Measurements on IrGe (Pnma) find a volume of 15.37 Å³/atom (diffraction). At the r²SCAN level, IrGe in P63mc, No. 186 shows an average volume per atom of 15.8 A^3/atom. According to r2SCAN+rVV10, NaGaBr2Cl2 in Cmcm has an average volume per atom of 29.8 A^3/atom. At the r2SCAN+U level, MgCo2V2O8 in C2/m, No. 12 shows an average volume per atom of 11.0 A^3/atom. At the r²SCAN level, LaOs2P2 in P4/nmm, No. 129 shows an average volume per atom of 16.9 A^3/atom.